Calculated properties

rhombohedral FeMgO<sub>12</sub>P<sub>3</sub>Ti [R3c, no. 161]
functional: Boltzmann equation in r2SCAN+U
coherence fraction κ<sub>C</sub>/κ<sub>L</sub> at 300 K (r2SCAN+U, BTE): 21.82 %
mean fractional linewidth ⟨Γ/ω⟩ at T = 300 K from the r2SCAN+U phonon Boltzmann equation: 2.61 %

monoclinic Cu<sub>11</sub>Mn<sub>13</sub>O<sub>32</sub> [C2/m, no. 12]
functional: Boltzmann equation in r2SCAN+U
coherence fraction κ<sub>C</sub>/κ<sub>L</sub> at 300 K (r2SCAN+U, BTE): 15.00 %
mean fractional linewidth ⟨Γ/ω⟩ at T = 300 K from the r2SCAN+U phonon Boltzmann equation: 2.09 %

orthorhombic La<sub>3</sub>O<sub>6</sub>V [Cmc2<sub>1</sub>, no. 36]
functional: Boltzmann equation in r2SCAN+U
coherence fraction κ<sub>C</sub>/κ<sub>L</sub> at 300 K (r2SCAN+U, BTE): 15.45 %
mean fractional linewidth ⟨Γ/ω⟩ at T = 300 K from the r2SCAN+U phonon Boltzmann equation: 2.91 %

manganese metasilicate clinopyroxene
functional: Boltzmann equation in r2SCAN+U
coherence fraction κ<sub>C</sub>/κ<sub>L</sub> at 300 K (r2SCAN+U, BTE): 18.00 %
mean fractional linewidth ⟨Γ/ω⟩ at T = 300 K from the r2SCAN+U phonon Boltzmann equation: 2.40 %

alpha-copper(II) iodate
functional: Boltzmann equation in r2SCAN+U
coherence fraction κ<sub>C</sub>/κ<sub>L</sub> at 300 K (r2SCAN+U, BTE): 20.51 %
mean fractional linewidth ⟨Γ/ω⟩ at T = 300 K from the r2SCAN+U phonon Boltzmann equation: 3.54 %

rhombohedral C<sub>2</sub>FeO<sub>6</sub>Zn [R-3, no. 148]
functional: Boltzmann equation in r2SCAN+U
coherence fraction κ<sub>C</sub>/κ<sub>L</sub> at 300 K (r2SCAN+U, BTE): 6.63 %
mean fractional linewidth ⟨Γ/ω⟩ at T = 300 K from the r2SCAN+U phonon Boltzmann equation: 2.04 %

Ba3Fe2O6 [I4/mmm]
functional: Boltzmann equation in r2SCAN+U
coherence fraction κ<sub>C</sub>/κ<sub>L</sub> at 300 K (r2SCAN+U, BTE): 7.68 %
mean fractional phonon linewidth ⟨Γ/ω⟩ at T = 300 K from r²SCAN+U: 3.1 %

CuCr2O4 [I41/amd]
functional: Boltzmann equation in r2SCAN+U
coherence fraction κ<sub>C</sub>/κ<sub>L</sub> at 300 K (r2SCAN+U, BTE): 8.00 %
mean fractional phonon linewidth ⟨Γ/ω⟩ at T = 300 K from r²SCAN+U: 2.6 %

rhombohedral As<sub>6</sub>MnNi<sub>2</sub>O<sub>24</sub>Ti<sub>3</sub> [R3, no. 146]
functional: Boltzmann equation in r2SCAN+U
coherence fraction κ<sub>C</sub>/κ<sub>L</sub> at 300 K (r2SCAN+U, BTE): 45.18 %
mean fractional linewidth ⟨Γ/ω⟩ at T = 300 K from the r2SCAN+U phonon Boltzmann equation: 4.11 %

cubic GeNi<sub>4</sub>O<sub>8</sub>Ti [F-43m, no. 216]
functional: Boltzmann equation in r2SCAN+U
coherence fraction κ<sub>C</sub>/κ<sub>L</sub> at 300 K (r2SCAN+U, BTE): 2.00 %
mean fractional linewidth ⟨Γ/ω⟩ at T = 300 K from the r2SCAN+U phonon Boltzmann equation: 1.10 %

9R-barium manganite
functional: Boltzmann equation in r2SCAN+U
coherence fraction κ<sub>C</sub>/κ<sub>L</sub> at 300 K (r2SCAN+U, BTE): 5.00 %
mean fractional phonon linewidth ⟨Γ/ω⟩ at T = 300 K from r²SCAN+U: 1.5 %

rhombohedral nickel titanate [R3c, no. 161]
functional: Boltzmann equation in r2SCAN+U
coherence fraction κ<sub>C</sub>/κ<sub>L</sub> at 300 K (r2SCAN+U, BTE): 3.28 %
mean fractional linewidth ⟨Γ/ω⟩ at T = 300 K from the r2SCAN+U phonon Boltzmann equation: 1.55 %

trigonal Cl<sub>6</sub>CrSc [P-31c, no. 163]
functional: Boltzmann equation in r2SCAN+U+rVV10
coherence fraction κ<sub>C</sub>/κ<sub>L</sub> at 300 K (r2SCAN+U, BTE): 5.00 %
mean relative phonon linewidth at 300 K (dispersion-corrected r2SCAN+U): 1.5 %

triclinic AuO<sub>4</sub>V [P-1, no. 2]
functional: Boltzmann equation in r2SCAN+U
coherence fraction κ<sub>C</sub>/κ<sub>L</sub> at 300 K (r2SCAN+U, BTE): 2.52 %
ratio of maximum to minimum directional lattice thermal conductivity at 300 K from the Boltzmann transport equation with r2SCAN+U: 3.25
smallest principal value of the lattice thermal conductivity tensor at 300 K from the Boltzmann transport equation with r²SCAN+U: 4.03 W/(m K)
mean fractional linewidth ⟨Γ/ω⟩ at T = 300 K from the r2SCAN+U phonon Boltzmann equation: 1.83 %
average lattice thermal conductivity at 300 K from the Boltzmann transport equation with r2SCAN+U: 9.71 W/(m K)
average lattice thermal conductivity at 300 K for a grain size of 50 nm (r2SCAN+U): 4.4 W/(m K)

MgV5O12 [P1]
functional: Boltzmann equation in r2SCAN+U
coherence fraction κ<sub>C</sub>/κ<sub>L</sub> at 300 K (r2SCAN+U, BTE): 24.11 %
mean fractional phonon linewidth ⟨Γ/ω⟩ at T = 300 K from r²SCAN+U: 3.6 %

Cr2UO6 [P-31m]
functional: Boltzmann equation in r2SCAN+U
coherence fraction κ<sub>C</sub>/κ<sub>L</sub> at 300 K (r2SCAN+U, BTE): 0.92 %
mean fractional linewidth ⟨Γ/ω⟩ at T = 300 K from the r2SCAN+U phonon Boltzmann equation: 0.68 %

rhodochrosite (MnCO3) [R-3c]
functional: Boltzmann equation in r2SCAN+U
coherence fraction κ<sub>C</sub>/κ<sub>L</sub> at 300 K (r2SCAN+U, BTE): 5.76 %
mean fractional linewidth ⟨Γ/ω⟩ at T = 300 K from the r2SCAN+U phonon Boltzmann equation: 1.74 %

WO2F [C2/c]
functional: Boltzmann equation in r2SCAN+U
coherence fraction κ<sub>C</sub>/κ<sub>L</sub> at 300 K (r2SCAN+U, BTE): 4.16 %
mean fractional linewidth ⟨Γ/ω⟩ at T = 300 K from the r2SCAN+U phonon Boltzmann equation: 2.32 %

triclinic FeO<sub>6</sub>Sn<sub>2</sub>Zn [P1, no. 1]
functional: Boltzmann equation in r2SCAN+U
coherence fraction κ<sub>C</sub>/κ<sub>L</sub> at 300 K (r2SCAN+U, BTE): 4.64 %
mean fractional phonon linewidth ⟨Γ/ω⟩ at T = 300 K from r²SCAN+U: 2.2 %

rhombohedral CrF<sub>6</sub>Mg [R-3, no. 148]
functional: Boltzmann equation in r2SCAN+U
coherence fraction κ<sub>C</sub>/κ<sub>L</sub> at 300 K (r2SCAN+U, BTE): 6.65 %
mean fractional linewidth ⟨Γ/ω⟩ at T = 300 K from the r2SCAN+U phonon Boltzmann equation: 2.49 %

rhombohedral Cl<sub>8</sub>Na<sub>2</sub>Ti<sub>3</sub> [R-3m, no. 166]
functional: Boltzmann equation in r2SCAN+U
coherence fraction κ<sub>C</sub>/κ<sub>L</sub> at 300 K (r2SCAN+U, BTE): 13.52 %
mean fractional phonon linewidth ⟨Γ/ω⟩ at T = 300 K from r²SCAN+U: 3.2 %

triclinic CrMoO<sub>7</sub>V [P-1, no. 2]
functional: Boltzmann equation in r2SCAN+U
coherence fraction κ<sub>C</sub>/κ<sub>L</sub> at 300 K (r2SCAN+U, BTE): 18.00 %
mean fractional linewidth ⟨Γ/ω⟩ at T = 300 K from the r2SCAN+U phonon Boltzmann equation: 2.90 %

NiGeF6 [R-3]
functional: Boltzmann equation in r2SCAN+U
coherence fraction κ<sub>C</sub>/κ<sub>L</sub> at 300 K (r2SCAN+U, BTE): 3.31 %
mean fractional phonon linewidth ⟨Γ/ω⟩ at T = 300 K from r²SCAN+U: 2.0 %

monoclinic zinc tungstate
functional: Boltzmann equation in r2SCAN+U
coherence fraction κ<sub>C</sub>/κ<sub>L</sub> at 300 K (r2SCAN+U, BTE): 8.15 %
ratio of maximum to minimum directional lattice thermal conductivity at 300 K from the Boltzmann transport equation with r2SCAN+U: 2.43
smallest principal value of the lattice thermal conductivity tensor at 300 K from the Boltzmann transport equation with r²SCAN+U: 2.72 W/(m K)
mean fractional linewidth ⟨Γ/ω⟩ at T = 300 K from the r2SCAN+U phonon Boltzmann equation: 2.44 %
average lattice thermal conductivity at 300 K from the Boltzmann transport equation with r2SCAN+U: 4.54 W/(m K)
expt.: thermal conductivity 4.54 W/(m K) (along c, 300 K, steady-state longitudinal heat flow)